First-principles data

Ra2TiPoO6 in R3m / DFT-HSE06 / theoretical energy gap: 3.80 eV
AgLaO<sub>2</sub> in P6<sub>3</sub>/mmc, #194 / DFT-r2SCAN / theoretical energy gap: 3.31 eV
UO2I2 in Cmmm / HSE06+D3 / theoretical energy gap: 2.10 eV
SrTiN<sub>2</sub> in P4/nmm, #129 / DFT-HSE06 / theoretical energy gap: 1.99 eV; vs measured: band gap = 1.63 eV (polycrystal, optical absorption edge)